First-principles data

formula  space group  case  functional  remark  result  expt.
magnesium sulfide (MgS)  P4₂/mnm  -  mBEEF  -  volume 23 Å³ per atom  MgS (Fm-3m): volume = 17.61 Å³/atom (diffraction)
InCuAsO₄  I4̄  -  PBEsol  -  energy of formation -1.0 eV per atom  -
YLi₅F₈  I4̄m2  -  PBEsol  -  static permittivity 17  -
Mg₂Cd₄S₅Se  Pmm2  -  PBEsol  -  energy of formation -0.8 eV per atom  -
SrSiTeO6  P-6c2  on the lattice of BaSiTeO6  DD-r²SCANH  -  theoretical smallest direct gap 7.048 eV  -
ordered Mo₀.₇₅W₀.₂₅O₃  Cm  -  r2SCAN  -  volume 14 Å³ per atom  -
InAlPBi  P4̄m2  -  SG4  -  volume 28 Å³ per atom  -
Pd2Al  Cmc21  -  PET-MAD-S 1.6 (machine-learned potential)  -  lowest optical phonon at the zone centre (negative if imaginary) 60.44 cm⁻¹  -
Cs₂Rb₂OIBr  I4mm  -  r2SCAN  -  static permittivity 7  -
Pd₇Ni  Fm3̄m  -  HSE06  -  theoretical band gap 0.0 eV  -
AuCuGa₂TeSe₃  Cm  -  HISS  -  hole mass (harmonic mean over directions) 0.216 m_e; energy of mixing from AuCuGa2Te4 and AuCuGa2Se4 in the I-42m structure 12.64 meV/atom  -
ZnSiS₃  R3̄  -  HSE06+D3  without LO-TO splitting  top optical phonon 499 cm⁻¹  -
In₄PAsSb₂  I4̄2m  -  PBEsol+D3(BJ)  doubtful: it includes the strain energy of another functional's geometry  energy of formation 0.0 eV per atom  -
InAuNiSn  P3m1  -  optB88-vdW  -  energy of formation -0.2 eV per atom  -
Na₂TlNbO₄  I4̄2m  -  LDA  without LO-TO splitting  top optical phonon 804 cm⁻¹  -
HfV₂N  P4/nmm  -  PBEsol  -  volume 13 Å³ per atom  -